DFT results

Hf2PbBaO6 (#38) / OFR2 / theoretical widest gap near the Fermi level: 3.766 eV / theoretical gap between filled and empty levels: 3.766 eV
Ir3B2 (Fdd2) / LDA (remark: doubtful: it includes the strain energy of another functional's geometry) / formation energy: -0.15 eV/atom
Li2O (#136), (001)-oriented surface, 4.6 Å thin film / HSE06 / ionization energy: 5.61 eV
Cu2O (#96) / r²SCAN+D3(BJ)-ATM / volume: 12.5 Å³/atom; vs experiment: Cu2O (Pn-3m): volume = 12.97 Å³/atom (diffraction)
CoLiPO4 (#15), neutral Co_{Li} defect, calculated in a cell of 42 atoms / r²SCAN+rVV10 / net spin moment of the cell: 20 μB / largest spin moment on one atom: 2.612 μB
Ba2NaO6At (#225) / HSE06 / bulk modulus: 77 GPa
MnSrF6 (#166), Cl_{F} defect, 1 in every 24 substituted / AM05 / net spin moment of the cell: 12 μB / largest spin moment on one atom: 2.347 μB
InTi2Hf3 (#65), (010)-oriented surface, 19.8 Å thin film / PET-OMAD-S (machine-learned potential) / surface energy: 2.00 J/m2
Ni2CuAl (I4/mmm), (100) surface, 5.6 Å film / r²SCAN+rVV10 / surface energy: 2.47 J/m2
CdZn2Au6Mg3Ba3 (#5) / r2SCAN / density of states within about 0.4 eV of the Fermi level: 0.451 states/eV per atom / energy of mixing from BaMgAu2Zn and BaMgAu2Cd in the C2 structure: 4.786 meV/atom
AlInP2 (#6), Se_{P} defect (site 1 of 6), 1 in every 12 substituted / PBEsol+D3 (remark: doubtful: it includes the strain energy of another functional's geometry) / substitution energy: 0.38 eV
Zr3CN2 (#187), O_{C} defect, 1 in every 6 substituted / MACE-MPA-0 (machine-learned potential) / substitution energy: -3.97 eV
Pd4La2As3Te (#115) / r²SCAN+SOC / density of states within about 0.4 eV of the Fermi level: 0.453 states/eV per atom
SnMo3S6Se2 (#156), P_{S} defect (site 2 of 6), 1 in every 18 substituted / GFN1-xTB (tight binding) / density of states within about 0.4 eV of the Fermi level: 0.273 states/eV per atom
Bi2YbO4Br (#123), neutral Br_{i} defect, calculated in a cell of 32 atoms / r2SCAN (remark: doubtful: two programs disagree under PBEsol) / density of states within about 0.4 eV of the Fermi level: 0.353 states/eV per atom
In4Ba9 (#87) / r²SCAN+SOC / density of states within about 0.4 eV of the Fermi level: 1.096 states/eV per atom